Formula & Symmetry & System & Method & Remark & Result & expt. \\
\hline
Ba2 Mg1 Sr1 & P4/mmm, No. 123 & in the Ba$_{2}$SrZn lattice & r2SCAN & - & c-axis resistivity scaling figure of merit (ρ$_{0λ}$) 27.75 10⁻¹⁶ Ω m² & - \\
B2 NiAl & Pm-3m & +4.5% shear strain between [001] and [110] & r²SCAN+rVV10 & - & near-Fermi-level density of states (DOS, window half-width ≈ 0.2 eV) 0.400 states/eV per atom; mean Fermi speed 7.243 10⁵ m/s; strain energy E$_{s}$ 10.69 meV/atom; shearing stress (τ) 6.442 GPa & - \\
chalcopyrite ZnSnAs$_{2}$ & - & (001)-plane biaxial strain: +0.5% & PET-MAD-S 1.6 (machine-learned potential) & - & V/N 25.4 Å^3/atom & unstrained ZnSnAs2 (I-42d): volume = 25.04 Å³/atom (diffraction) \\
Ag2 Co1 Cu1 & P4/mmm, No. 123 & - & r2SCAN & - & lowest ω$_{opt}$(Γ) (< 0 if imaginary) 85.95 1/cm & - \\
Ca1 Ga2 Pt2 Sr1 & P-3m1, No. 164 & - & SOGGA & - & V/N 21.4 Å^3/atom & - \\
Hg2 Mn2 S3 Te1 & Pm, No. 6 & - & MACE-MPA-0 (machine-learned potential) & - & lowest ω$_{opt}$(Γ) (< 0 if imaginary) -32.00 1/cm & - \\
As2 Ge2 Sc1 Zr1 & P4mm, No. 99 & - & PBEsol & - & D$_{calc}$ 6.444 g/cm³; nearest-neighbor distance averaged over all atoms 2.684 Å; lattice constant a 3.694 Å; length of lattice vector c 8.146 Å; ⟨d⟩ from the Sc site to its 9 NNs 2.827 Å & - \\
Be2SnSiAs4 & I-4 & - & HSE06 & - & ΔE$_{f}$ -0.27 eV atom⁻¹ & - \\
Cl4 F2 Lu1 Y1 & C2, No. 5 & - & PBEsol & - & CBM effective mass 1.10 mₑ & - \\
Al1 Ge1 P1 & P3m1, No. 156 & - & PBEsol & - & ΔE$_{f}$ -0.33 eV atom⁻¹ & - \\
O6 Pb2 Ti1 Zr1 & Cm, No. 8 & (010)-plane biaxial strain: -4.5% & PBEsol & - & calculated band-gap energy 2.04 eV & - \\
Pd2 Ta5 & I4/mmm, No. 139 & (001)-plane biaxial strain: +2.4% & r2SCAN & without LO-TO splitting & top zone-centre optical mode 182 1/cm & - \\
Si3 Sn1 & Cm, No. 8 & (001)-plane biaxial strain: +3% & r²SCANh & - & calculated direct gap E$_{g}$,dir 1.161 eV & - \\
MgS & F-43m & - & SOGGA11 & - & V/N 23.6 Å^3/atom & MgS (Fm-3m): volume = 17.61 Å³/atom (diffraction) \\
Ag1 O4 Re1 & I4$_{1}$/a, No. 88 & - & LAK & - & calculated band-gap energy 2.41 eV & - \\
In3PAsSb & C222 & - & r2SCAN & without LO-TO splitting & top zone-centre optical mode 296 1/cm & - \\
Cs1 K1 Li4 Rb2 Te4 & I4mm, No. 107 & (001) biaxial strain, ε$_{∥}$ = +1.5%, ε$_{⊥}$ = 0 & DD-PBE0 & - & calculated direct gap E$_{g}$,dir 3.655 eV & - \\
Co1 Ge1 Ta1 & P4/nmm, No. 129 & ε_[001] = +1.5%, uniaxial & PBEsol & - & V/N 13.9 Å^3/atom & - \\
K1 Rb1 S1 & F-43m, No. 216 & - & r2SCAN & - & lowest ω$_{opt}$(Γ) (< 0 if imaginary) 102.9 1/cm; average lattice thermal conductivity at room temperature 2.201 W/(m K); κ$_{l}$,avg (300 K, no isotope scattering) 2.207 W/(m K) & - \\
Al1 Ga3 S4 & C2, No. 5 & - & HSE06 & - & V/N 21.2 Å^3/atom & - \\
Ga1 Ir1 S1 & Pmn2$_{1}$, No. 31 & - & DD-r²SCANH & - & calculated band-gap energy 1.11 eV & - \\
Mg1 Rh1 Ti1 Tl1 & F-43m, No. 216 & - & PBEsol & without LO-TO splitting & top zone-centre optical mode 299 1/cm & - \\
α-CaF$_{2}$ & - & - & PBEsol & - & calculated direct gap E$_{g}$,dir 7.466 eV & smallest direct gap = 12.1 eV (far-UV reflectance) \\
Li1 O2 Sr1 & P4/mmm, No. 123 & in the SrAgO$_{2}$ lattice & r²SCAN-L & - & near-Fermi-level density of states (DOS, window half-width ≈ 0.2 eV) 1.288 states/eV per atom; mean Fermi speed 1.704 10⁵ m/s & - \\